C4H6K2MoO11 (P21): theory against experiment

### Volume
| source | value | notes |
|---|---|---|
| measured | 12.15 Å³/atom | 296 K, diffraction |
| r2SCAN+U+rVV10 | 11.54 Å³/atom | calculated |